First-principles data

Within GGA-PBEsol, half-Heusler VCoSn (remark: doubtful) is found to have a static k value of 48.
Within r²SCAN, LaAuGe (space group P63mc) is found to have a lattice parameter a of 4.487 angstrom, a lattice constant c of 8.233 angstrom, a density of 9.451 g/cm³, an average nearest-neighbor distance of 2.804 angstrom, a minimum first-shell coordination distance d_min of Ge of 2.604 angstrom and a distance from Ge to its farthest first-shell neighbor of 2.604 angstrom. In the lab, it shows a = 4.462, c = 8.161 Å (diffraction).
Ba₂ZnN₂ (space group I4/mmm) was studied in PBE+D4 (remark: doubtful), where its harmonic mean of the directional hole effective masses equals 0.695 m0.
Within GGA-PBEsol, MgCdSe₂ (space group P3m1) is found to have a lowest q = 0 optical phonon frequency ν_opt (minus sign if imaginary) of 40.50 cm⁻¹, an average lattice thermal conductivity at 300 K of 6.607 W/m-K, a lattice thermal conductivity perpendicular to the c axis at 300 K of 6.921 W/m-K, a lattice thermal conductivity κL along c at 300 K of 5.978 W/m-K and a Tr(κL)/3 at 300 K with zero isotopic mass variance of 6.793 W/m-K.
Within PET-OMAD-S (machine-learned potential), gamma titanium aluminide ((001) in-plane biaxial strain of +1.5%) (remark: without LO-TO splitting) is found to have a highest-frequency Γ mode without LO–TO splitting of 308 cm⁻¹.
GaScInN3 (space group I4mm) was studied in PET-MAD-S 1.6 (machine-learned potential), where its formation energy per atom equals -0.7 eV atom⁻¹.
TaWN (space group P3m1) was studied in GGA-PBEsol, where its density of states within about 0.2 eV of the Fermi energy equals 0.570 states/eV per atom, its mean magnitude of the group velocity on the Fermi surface equals 6.357 10⁵ m/s, its Hill shear modulus equals 102.0 GPa, its aggregate Young's modulus Y (VRH) equals 276.2 GPa, its elastic stiffness constant C11 equals 444.5 GPa and its elastic stiffness constant C12 equals 189.9 GPa.
AlN (aluminum nitride) (+1.5% uniaxial deformation along [11-20]) was studied in PBEsol on HSE06 bands with spin–orbit coupling, where its one-third of the trace of the electron mobility tensor at 300 K equals 777.8 cm² V⁻¹ s⁻¹, its electron mobility along the stress direction at 300 K equals 924.0 cm² V⁻¹ s⁻¹, its average electron mobility perpendicular to the stress at 300 K equals 704.8 cm² V⁻¹ s⁻¹, its direction-averaged hole drift mobility at 300 K equals 72.84 cm² V⁻¹ s⁻¹, its hole mobility along the stress direction at 300 K equals 31.93 cm² V⁻¹ s⁻¹ and its mean transverse hole mobility μh (⊥ loading axis, T = 300 K) equals 93.30 cm² V⁻¹ s⁻¹. When unstrained AlN (P63mc) is measured, the electron mobility is 426 cm²/(V s). When unstrained AlN (wurtzite, P63mc) is measured, the hole mobility is 14 cm²/(V s) (300 K, intrinsic).